First-principles data

At the PBE level, HfCo2Si2 in I4/mmm, No. 139 (-1.6% biaxial strain in the (001) plane) shows a volume of 13.1 Å3/atom.

At the PET-OMat-S (machine-learned potential) level, NbCrO4 in Cmmm, No. 65 shows a volume of 11.4 Å3/atom.

According to r2SCAN, body-centered cubic Ru has a volume of 14.0 Å3/atom. Experimentally, Ru (P63/mmc) has a volume of 13.57 Å³/atom (diffraction).

According to rev-vdW-DF2, NiCuSeTe in Pmm2, No. 25 has a volume of 19.6 Å3/atom.

According to SCAN, InS in Pnnm, No. 58 (started as P21/c) has a volume of 24.7 Å3/atom. In experiments on it, the volume is 23.29 Å³/atom (diffraction).

According to PBEsol, NiCoFe2 in Pmm2, No. 25 has a volume of 10.7 Å3/atom.

At the PBE level, Cr3B2Ge in P63/mmc shows a volume of 10.7 Å3/atom.

At the LDA level, GaRe3 in Cmcm, No. 63 shows a volume of 14.4 Å3/atom.

According to MACE-MPA-0 (machine-learned potential), Nb2TlCsO7 in P4/mmm, No. 123 has a volume of 16.8 Å3/atom.

According to SevenNet-0 (machine-learned potential), Mn2P in P-62m, No. 189 has a volume of 11.6 Å3/atom. When it is measured, the volume is 12.26 Å³/atom (diffraction).

According to PBE, Zn4Mg2SSe5 in P3m1, No. 156 has a volume of 24.1 Å3/atom.

According to PBE, Zn2Ag2LaNa in Cm, No. 8 (-0.8% uniaxial strain along [010]) has a volume of 22.5 Å3/atom.